Calculated properties

Compound  Symmetry  Case  Theory  Computed smallest direct gap [eV]  measured
Bi2GeTe4  R-3m  +2% equibiaxial strain in (10-10)  r²SCAN+rVV10  0.949  unstrained Bi2GeTe4 (R-3m): band gap = 0.2 eV
YSc4GaN6  P3m1  on the lattice of YSc4InN6  evGW0@r²SCAN  2.235  -
Cs2ZnSi  Cmcm  -2% biaxial strain in the (001) plane  r²SCAN  0.869  -
rock-salt yttrium nitride  Fm-3m  -1.6% equibiaxial strain in (110)  QSGW  1.677  unstrained YN (Fm-3m): smallest direct gap = 1.45 eV (powder, optical absorption edge)